DFT results

Crystal	Symmetry	System	Theory	Remark	Result	expt.
Mo1 S3 Se1 Ta1	P3m1	+3% biaxial strain in the (0001) plane	r2SCAN+rVV10	-	N(E) within ~0.2 eV of E<sub>F</sub> 0.415 states/eV per atom	-
W2Mo3N5	P-6m2	+2.4% uniaxial strain along [0001], other dimensions held	r2SCAN+rVV10	-	computed energy gap 0.00 eV	-
ordered Si<sub>0.5</sub>Ge<sub>0.5</sub>	Imm2	-	DFT (PBEsol)	doubtful: the gap is so narrow that the bands may be crossed or inverted	computed smallest direct gap 0.070 eV	-
Cd1 Mg6 O8 Zn1	P2/m	-	HSE06@PBE	-	computed energy gap 4.39 eV	-
K3 Na1 O6 Te2	P-3	-1.2% biaxial strain in the (0001) plane	PBE+D3(BJ)	-	m<sub>e</sub>* 1.18 m0	-
2H-WSSe	P63mc	-	PBE+D3(BJ)	-	lattice parameter along the a axis 3.215 Å; c-axis length 12.44 Å; mass per unit volume 8.796 g/cm^3; average nearest-neighbor distance 2.451 Å; shortest S–neighbor distance in the first coordination shell 2.412 Å; longest S–X distance (X = first-shell neighbor) 2.412 Å	-
ordered Ge<sub>0.75</sub>Si<sub>0.25</sub>O<sub>2</sub>	P2/m	-1% biaxial strain in the (100) plane	rigid-ion Morse (force field)	-	average volume per atom 9.0 Å^3/atom	-
zinc blende CuCl	-	started as zinc blende	GFN1-xTB (tight binding)	-	average volume per atom 20.9 Å^3/atom	volume = 19.90 Å³/atom (diffraction)
HfZrO4	P-4m2	+2.4% biaxial strain in the (100) plane	DFT (PBE)	-	c-axis length 5.389 Å; mass per unit volume 7.875 g/cm^3; average nearest-neighbor distance 2.057 Å; shortest Hf–neighbor distance in the first coordination shell 2.042 Å; longest Hf–X distance (X = first-shell neighbor) 2.078 Å; ε<sub>⊥</sub> (normal to the (100) plane) -1.864 %	-
K2 O2 Zn1	Immm	-	MACE-MPA-0 (machine-learned potential)	-	frequency of the lowest Γ-point optical mode (negative values denote imaginary frequencies) -124.4 cm^-1	-
β-HfNBr	R-3m	-	MACE-MPA-0+D3(BJ) (machine-learned potential)	-	average volume per atom 18.7 Å^3/atom	HfNBr (Pmmn): volume = 21.12 Å³/atom (diffraction)
WMoSe2Te2	P3m1	-1.5% biaxial strain in the (0001) plane, other dimensions held	PBE+rVV10L	-	computed smallest direct gap 1.220 eV	-
Al1 B1 N2	P3m1	-	DFT (PBE)	doubtful: it includes the strain energy of another functional's geometry	formation energy from the elements -0.93 eV atom⁻¹	-
ordered InSe<sub>0.75</sub>S<sub>0.25</sub>	P3m1	-	PBE+D3(BJ)	-	second-order elastic constant C<sub>13</sub> 14.51 GPa; second-order elastic constant C<sub>33</sub> 36.79 GPa; second-order elastic constant C<sub>44</sub> 11.14 GPa	-
Fe1 Si1	Pm-3m	-	LAK	-	bulk modulus K 264 GPa	bulk modulus = 225 GPa (powder, experimental equation of state to 67 GPa)
Ca2 Cl1 N1	R-3m	-	r2SCAN meta-GGA	-	direction-averaged optical dielectric constant 4.306	-
ordered SnS<sub>1.5</sub>Se<sub>0.5</sub>	Cm	at 3 GPa	PBE+D3(BJ)	doubtful	orientationally averaged effective hole mass (harmonic average) 0.885 m0	-
CdHg4S5	I-4m2	-	DFT (PBEsol)	without LO-TO splitting	highest optical phonon frequency at Γ 273 cm^-1	-
Ba2 I2 S1	Ibam	+3% uniaxial strain along [010]	HSE06@PBE	-	computed smallest direct gap 3.592 eV	-
Al1 Nb1	P-6m2	-	PET-OMat-S (machine-learned potential)	-	average volume per atom 17.5 Å^3/atom	-
N1 Zr1	Fm-3m	on the lattice of NbN	revPBE	doubtful	mean carrier speed at the Fermi energy 11.03 10⁵ m/s	-
ordered Sn<sub>0.5</sub>Si<sub>0.5</sub>O<sub>2</sub>	C2	-	HSE06@PBE	-	computed smallest direct gap 4.955 eV	-
Ni1 Sb1 Te4	P2/m	-	PET-OMat-S (machine-learned potential)	-	bulk modulus K 39 GPa	-
Br1 Ge2 I1 P2 Sn2	-	two-dimensional (2D) nanosheet, +0.75% biaxial strain in its plane	HSE06 hybrid DFT	doubtful: the k-points may have missed a band edge, or a crossing of bands	conduction band minimum below the vacuum level 4.07 eV	-
As2 B1 Ga4 Sb3	R3m	-	vdW-DF-cx	doubtful	N(E) within ~0.2 eV of E<sub>F</sub> 0.029 states/eV per atom	-
Ag3 Br2 Cl1	P-3m1	-	SevenNet-0 (machine-learned potential)	without LO-TO splitting	highest optical phonon frequency at Γ 147 cm^-1	-
WReS6	P4/mmm	-	PET-MAD-S 1.6 (machine-learned potential)	-	average volume per atom 25.0 Å^3/atom	-
ordered Ge<sub>0.5</sub>Si<sub>0.5</sub>O<sub>2</sub>	P-42<sub>1</sub>m	+2.4% biaxial strain in the (001) plane	PET-OMat-S (machine-learned potential)	-	total energy per atom referenced to zero strain 10.32 meV per atom; mean in-plane stress (negative in compression) 7.333 GPa	-
C1 Si1	P-6m2	-	GFN1-xTB (tight binding)	-	N(E) within ~0.2 eV of E<sub>F</sub> 0.402 states/eV per atom; mean carrier speed at the Fermi energy 5.712 10⁵ m/s; E − E<sub>WZ</sub> 1331 meV per atom	-
alpha-Sn	-	at 1.5 GPa	DFT (PBE)	-	N(E) within ~0.2 eV of E<sub>F</sub> 0.036 states/eV per atom	-
In1 Se4 V1	P2/m	+3% shear strain between [001] and [010]	PBE+D3(BJ)	-	average nearest-neighbor distance 2.522 Å; shortest V–neighbor distance in the first coordination shell 2.481 Å; longest V–X distance (X = first-shell neighbor) 2.501 Å	-
Cd2 Mg1 S4 Zn1	Pm	-	DFT (PBEsol)	-	orientationally averaged effective hole mass (harmonic average) 0.456 m0; modulus of rigidity (Hill average) 20.00 GPa; E<sub>Hill</sub> 54.26 GPa; ν<sub>VRH</sub> 0.357; polycrystalline longitudinal sound velocity 4.714 km s⁻¹	-